Simulation summary

compound & symmetry & expt. & functional & remark & result \\
\hline
SrSiB$_{2}$O$_{6}$ & C2/c, No. 15 & - & DFT (PBE) & - & total magnetic moment per atom 0.00 Bohr magnetons per atom \\
titanium vanadium fluoride TiVF$_{6}$ & R$\bar{3}$, No. 148 & - & r2SCANh & - & volume per atom 13.9 Å3/atom \\
barium lutetium uranium oxide Ba$_{2}$LuUO$_{6}$ & Fm$\bar{3}$m, No. 225 & - & DFT (PBE) & - & volume per atom 16.6 Å3/atom \\
calcium silver iron sulfide CaAg$_{2}$Fe$_{2}$S$_{5}$ & Cmc2$_{1}$, No. 36 & - & r2SCAN meta-GGA & - & volume per atom 22.3 Å3/atom \\
cesium lithium lutetium fluoride Cs$_{2}$LiLuF$_{6}$ & Fm$\bar{3}$m, No. 225 & - & r2SCAN0 & - & total magnetic moment per atom 0.00 Bohr magnetons per atom \\
pyrite-type NiSe$_{2}$ & Pa$\bar{3}$, No. 205 & - & a test of r2SCAN's magnetic order (no splitting calculated) & - & HSE06 mean altermagnetic band splitting 0.000 eV \\
rubidium iron fluoride RbFe$_{2}$F$_{6}$ & Fd$\bar{3}$m, No. 227 & - & r2SCAN+rVV10 & - & calculated energy band gap 0.00 eV \\
rhombohedral ZnIn2S4 & R3m & - & r2SCANh & - & formation energy from the elements -0.79 eV per atom \\
zirconium rhodium germanide Zr$_{4}$Rh$_{7}$Ge$_{6}$ & Im$\bar{3}$m, No. 229 & - & r2SCAN meta-GGA & - & formation energy from the elements -0.91 eV per atom \\
Y$_{2}$B$_{4}$O$_{12}$C$_{2}$ & P$\bar{1}$, No. 2 & - & DD-r2SCANH with spin-orbit coupling & - & calculated energy band gap 7.21 eV \\
alpha-BiB$_{3}$O$_{6}$ & - & - & r2SCAN with spin-orbit coupling & - & r2SCAN Rashba coefficient α$_{R}$ at the CBM 0.69 eV Å; uniaxial spin fraction at the CB edge (r2SCAN) 58 %; overall weight of one spin axis in the CB-edge spin texture with the r2SCAN meta-GGA 56 %; valley splitting at the valence band maximum (r2SCAN) 0.000 meV \\
iron fluoride FeF$_{4}$ & Cmmm, No. 65 & - & r2SCAN meta-GGA & - & total magnetic moment per atom 0.80 Bohr magnetons per atom \\
HgTl$_{2}$O$_{2}$F$_{4}$ & Ccce, No. 68 & - & DFT (PBE) & - & formation energy from the elements -1.23 eV per atom \\
NaCl-type CsH & - & formation enthalpy = -56 kJ/mol & r2SCAN meta-GGA & - & formation energy from the elements -0.26 eV per atom \\
copper titanium fluoride CuTiF$_{6}$ & P4/mmm, No. 123 & - & r2SCAN meta-GGA & - & formation energy from the elements -2.85 eV per atom \\
SrHfS2 & P63/mmc & - & r2SCAN+rVV10 & - & total magnetic moment per atom 0.00 Bohr magnetons per atom \\
BaBeO$_{4}$H$_{4}$ & I4cm, No. 108 & - & r2SCAN+rVV10 & - & formation energy from the elements -1.89 eV per atom \\
cesium niobium molybdenum sulfide CsNbMo$_{2}$S$_{6}$ & Amm2, No. 38 & - & r2SCAN+rVV10 & - & total magnetic moment per atom 0.00 Bohr magnetons per atom \\
FeGdPO & P4/nmm, No. 129 & - & r2SCAN meta-GGA & - & volume per atom 15.5 Å3/atom \\
aluminum chromium fluoride AlCrF$_{5}$ & C2/c, No. 15 & - & r2SCAN+U+rVV10 & the magnetic order is undecided & maximum on-site magnetic moment 3.09 μB; μ$_{0M}$ 0.57 T; energy gain of the FM state over the most stable alternative spin configuration 0.0 meV per magnetic atom \\
PNH3Br3 & P-1 & - & r2SCAN+D4 & - & volume per atom 20.3 Å3/atom \\
Mo-Fe-Al compound MoFe$_{4}$Al$_{8}$ & I4/mmm, No. 139 & - & r2SCAN meta-GGA & - & maximum on-site magnetic moment 1.86 μB; μ$_{0M}$ 0.40 T; absolute DOS spin polarization at E$_{F}$ 1 %; energy gain of the FM state over the most stable alternative spin configuration 21.6 meV per magnetic atom \\
ytterbium zirconium fluoride YbZrF$_{6}$ & Fm$\bar{3}$m, No. 225 & - & DFT (PBEsol) & - & non-f band gap (PBEsol, valence from the Hubbard-I limit) 7.1 eV \\
GaBi$_{3}$PoTe$_{4}$ & P3m1, No. 156 & - & r2SCAN+D4 & - & theoretical density 7.82 g/cm^3; energy relative to the most stable decomposition products 50 meV/atom \\
lithium osmium molybdenum oxide LiOsMoO$_{6}$ & P$\bar{4}$2$_{1}$m, No. 113 & - & r2SCAN meta-GGA & - & theoretical density 6.64 g/cm^3; E$_{coh}$ 5.38 eV per atom \\
barium palladium lead silicide Ba$_{5}$PdPbSi & Fmmm, No. 69 & - & r2SCAN meta-GGA & - & theoretical density 5.44 g/cm^3; energy relative to the most stable decomposition products 29 meV/atom; E$_{coh}$ 3.29 eV per atom; density of states at the Fermi level 0.61 per eV per atom \\
PrNi2Ge2 & I4/mmm & volume = 16.77 Å³/atom (diffraction) & DFT (PBE) & - & volume per atom 17.2 Å3/atom \\
SiHF$_{3}$ & Pnma, No. 62 & - & r2SCAN+D4 & - & calculated energy band gap 9.09 eV \\
Co$_{3}$Na$_{3}$Ge$_{2}$O$_{10}$ & C2/m, No. 12 & - & r2SCAN meta-GGA & - & formation energy from the elements -1.71 eV per atom \\
BaNiO2 & Fdd2 & - & r2SCAN+U & - & theoretical density 6.15 g/cm^3 \\
InBa$_{2}$O$_{3}$Br & P4/nmm, No. 129 & - & r2SCAN+rVV10 & - & calculated min. direct gap 3.03 eV \\
LaPS & Pnma, No. 62 & - & r2SCAN meta-GGA & - & formation energy from the elements -1.90 eV per atom \\